Task: estimate the DFT (r2SCAN) result for quadruple perovskite SrCu3Fe4O12 [Im-3].
Answer: highest magnetic moment on any atom 3.16 μ_B, magnetization 0.79 T, spin polarization ratio at the Fermi energy (absolute value) 77 % and ferromagnetic stabilization energy relative to the lowest competing magnetic order 29 meV per magnetic atom

Q: What does DFT (r2SCAN) give for Co6La12Te [Im-3, No. 204]?
A: The highest magnetic moment on any atom is 0.96 μ_B, the magnetization is 0.01 T, the spin polarization ratio at the Fermi energy (absolute value) is 3 % and the ferromagnetic stabilization energy relative to the lowest competing magnetic order is -19 meV per magnetic atom.

Q: What does DFT (r2SCAN) give for CoGa3GeY [I4/mmm, No. 139] (remark: the magnetic order is undecided)?
A: The highest magnetic moment on any atom is 0.95 μ_B, the magnetization is 0.08 T, the spin polarization ratio at the Fermi energy (absolute value) is 4 % and the ferromagnetic stabilization energy relative to the lowest competing magnetic order is 2 meV per magnetic atom.

Task: estimate the DFT (r2SCAN) result for L10 iron palladium.
Answer: highest magnetic moment on any atom 3.26 μ_B, magnetization 1.49 T, spin polarization ratio at the Fermi energy (absolute value) 58.9 % and ferromagnetic stabilization energy relative to the lowest competing magnetic order 88 meV per magnetic atom
Measurements on it find an ordered moment of 3.01 μB (for Fe, extrapolated from room temperature to 0 K, by neutron diffraction). Measurements on FePd (L1_0, P4/mmm) find a saturation magnetisation of 1.37 T (298 K).